Calculated properties

At the LDA level, rh-indium(III) oxide shows a cell volume per atom of 13 Å³/atom. As measured, it has a volume of 12.61 Å³/atom (diffraction). At the LDA level, MnSiSb2 (No. 156) (+3% biaxial strain in the (0001) plane) shows a cell volume per atom of 26 Å³/atom.